First-principles data

Task: estimate the r2SCAN+D4 result for Ga2PSb in P-4m2, #115.
Answer: calculated band-gap energy 0.62 eV

As measured, unstrained ZrO2 (tetragonal, P42/nmc) has a band gap of 5.8 eV.
Task: estimate the LDA result for ZrO2 (zirconium dioxide) in P42/nmc, #137 (+3.6% uniaxial strain along [110]).
Answer: calculated band-gap energy 3.61 eV

Task: estimate the PBEsol result for LaScSe3 in P3m1, #156.
Answer: harmonic mean of the directional hole effective masses 0.476 m_e

Q: What does PET-OMat-S (machine-learned potential) give for PtNiGeSi in P4mm (+3% biaxial strain in the (010) plane)?
A: The atomic volume is 14.3 Å^3/atom.

Task: estimate the MACE-MPA-0 (machine-learned potential) result for InScB4N6 in P3m1.
Answer: lowest Γ-point phonon frequency excluding acoustic modes (imaginary reported as negative) 40.61 cm-1

Q: What does PBE give for In2GaAl2N5 in R3m, #160?
A: The calculated minimum direct energy gap is 0.765 eV.

In experiments on NaF (Fm-3m), the volume is 12.49 Å³/atom (341 K, diffraction).
Q: What does LDA give for rock-salt NaF in Fm-3m?
A: The atomic volume is 11.5 Å^3/atom.

Task: estimate the PET-OMat-S (machine-learned potential) result for B2NP in P3m1 (remark: without LO-TO splitting).
Answer: ω_max(Γ) 954 cm-1

Q: What does LDA+SOC give for PdPtNi2Si4 in Pm (+1.5% uniaxial strain along [010])?
A: The DOS within ~0.2 eV of EF is 0.262 states/eV per atom.

Task: estimate the PBEsol result for Li4GeO4 (lithium orthogermanate) in P-1, #2.
Answer: calculated band-gap energy 3.97 eV

Task: estimate the PBE result for NiCu in P-6m2 (remark: doubtful).
Answer: DOS within ~0.2 eV of EF 1.241 states/eV per atom

Q: What does AM05 give for MgTiH3 in Cmcm, #63?
A: The calculated band-gap energy is 0.00 eV.

In experiments on BN (hexagonal layered, P63/mmc), the smallest direct gap is 6.36 eV (film, 300 K, photocurrent excitation spectroscopy).
Task: estimate the GW (G0W0@PBE) result for c-boron nitride.
Answer: calculated minimum direct energy gap 10.96 eV

Q: What does LDA give for Ti6TaVC4 in Cm, #8?
A: The DOS within ~0.4 eV of EF is 0.669 states/eV per atom.

Q: What does MACE-MPA-0 (machine-learned potential) give for RuCo2Al in Fm-3m, #225?
A: The lowest Γ-point phonon frequency excluding acoustic modes (imaginary reported as negative) is 131.6 cm-1.

Task: estimate the r²SCAN result for 4H-Ag in P63/mmc (-1.2% biaxial strain in the (0001) plane).
Answer: DOS within ~0.2 eV of EF 0.258 states/eV per atom and average vF 14.38 10⁵ m/s

Task: estimate the MS2 result for an atomically thin sheet of PbSnO2 (+1% uniaxial strain in its plane, at right angles to a shortest lattice vector).
Answer: average electron effective mass 0.49 m_e

When BeSe (adamantine, F-43m) is measured, the band gap is 4.3 eV (300 K).
Task: estimate the PBE+D3 result for wurtzite beryllium selenide.
Answer: calculated band-gap energy 3.91 eV

Task: estimate the MACE-MPA-0 (machine-learned potential) result for In2CS in P3m1, #156.
Answer: atomic volume 21.0 Å^3/atom

Task: estimate the PBE result for SrMnO3 (strontium manganite) in P63/mmc, #194 (on the lattice of BaMnO3).
Answer: ⟨dNN⟩ 2.119 Å and ⟨d⟩ from the Sr site to its 12 NNs 2.980 Å

Task: estimate the PET-OMAD-S (machine-learned potential) result for Sn3Ge4Si5 in P3m1, #156.
Answer: lowest Γ-point phonon frequency excluding acoustic modes (imaginary reported as negative) 25.62 cm-1

Task: estimate the PBE result for Pb2ZrSnO6 in P4mm, #99 (-1.2% uniaxial strain along [001]).
Answer: average electron effective mass 0.34 m_e

Q: What does LDA give for Ta3NbC4 in R-3m, #166 (+3% biaxial strain in the (0001) plane) (remark: doubtful)?
A: The energy difference ΔE with respect to the unstrained lattice is 36.29 meV per atom.

Task: estimate the PBE result for Ga4Al4N5P3 in Pm (-0.75% uniaxial strain along [001]).
Answer: energy difference ΔE with respect to the unstrained lattice 0.507 meV per atom and uniaxial tensile stress (negative in compression) -1.483 GPa

Q: What does MACE-MPA-0 (machine-learned potential) give for Sc3YIn2Ga3P9 in P31m?
A: The arithmetic mean of the Voigt and Reuss shear moduli is 35.94 GPa, the E_Hill is 95.13 GPa, the stiffness matrix element C11 is 140.5 GPa, the stiffness matrix element C12 is 61.94 GPa, the stiffness matrix element C13 is 65.17 GPa and the stiffness matrix element C33 is 143.9 GPa.

Task: estimate the r²SCAN result for Na3BN2 in P21/c (-1.6% biaxial strain in the (100) plane).
Answer: harmonic mean of the directional hole effective masses 2.981 m_e

Q: What does PBE+D3(BJ) give for WMo3S6Se2 in Pmm2, #25 (remark: doubtful)?
A: The average electron effective mass is 0.57 m_e.

Q: What does r2SCAN+D3(BJ) give for NbWSe3Te in P3m1, #156 (+1% uniaxial strain along [1-100])?
A: The average transverse strain is -0.198 %.

Task: estimate the HSE06@PBE result for Ga5P2As2Sb in Cm (+1% biaxial strain in the (001) plane).
Answer: calculated minimum direct energy gap 1.240 eV

Task: estimate the PBE result for Ca2CrO4 in I4/mmm, #139.
Answer: net spin moment 0.28 μ_B/atom

Experimentally, unstrained BP (zinc blende, F-43m) has a highest zone-centre phonon of 794 cm⁻¹ (300 K, Raman scattering).
Task: estimate the PBEsol result for zinc-blende boron phosphide (-1.5% biaxial strain in the (001) plane) (remark: without LO-TO splitting).
Answer: ω_max(Γ) 829 cm-1

Q: What does PET-OMat-S (machine-learned potential) give for Ta3NbN4 in Pmm2, #25?
A: The K0 is 337 GPa.